Crystal & Space group & System & Functional & K$_{0}$ [GPa] & observed \\
\hline
Zn6S5Te & P3m1 & - & Stillinger-Weber (force field) & 105 & - \\
Mg$_{4}$SSe$_{2}$Te & P3m1, No. 156 & - & GGA-PBE & 43 & - \\
rock-salt SnSe & Fm-3m & - & LDA & 60 & SnSe (Pnma): bulk modulus = 31 GPa (isothermal) \\
Ga2PAs & P3m1 & on the lattice of In2PAs & GFN1-xTB (tight binding) & 28 & - \\
LaRu2FeO6 & R3 & - & PET-OMat-S (machine-learned potential) & 169 & - \\
MgAgAs-type SnAuLu & - & - & r²SCAN & 95 & - \\
W$_{2}$TeO$_{9}$ & Cmmm, No. 65 & - & PET-OMat-S (machine-learned potential) & 157 & - \\
h-ScN & P63/mmc & - & GGA-PBEsol & 170 & ScN (Fm-3m): bulk modulus = 221 GPa (powder, synchrotron XRD in a diamond anvil cell to 53.9 GPa) \\